- aluminum nickel phosphide AlNiP (P4/nmm, no. 129): OFR2 atomic volume 13 Å³/atom
- Li2Ga2S3Se (C2): GGA-PBEsol atomic volume 20 Å³/atom
- YRhCoP2 (I-4m2): HSE (remark: not the ground state) atomic volume 15 Å³/atom
- NbRh3 intermetallic (Pm-3m, no. 221), -3% (111) biaxial strain: MS0 atomic volume 14 Å³/atom; vs observed: unstrained NbRh3 (Pm-3m): volume = 14.43 Å³/atom (diffraction)
- ordered LiBr0.2I0.8 (I4/mmm, no. 139): r²SCAN atomic volume 26 Å³/atom
- ordered Na0.5Li0.5HS (C2, no. 5): LDA atomic volume 16 Å³/atom
- CaYIr4 intermetallic (F-43m, no. 216): HISS atomic volume 18 Å³/atom
- BaBi2S3O3 (Cm): LDA atomic volume 21 Å³/atom
- BaCrSO (P21/m, no. 11): r²SCAN atomic volume 20 Å³/atom
- tungsten molybdenum nitride WMo5N3 (P3m1, no. 156): r²SCAN+SOC atomic volume 12 Å³/atom
- strontium nickel ruthenium germanide SrNiRuGe2 (I-4m2, no. 119), +3% (001) biaxial strain: HSE atomic volume 19 Å³/atom
- ordered Mg0.25Hg0.25Zn0.5S (R3m, no. 160), -2.4% (0001) biaxial strain: LDA atomic volume 20 Å³/atom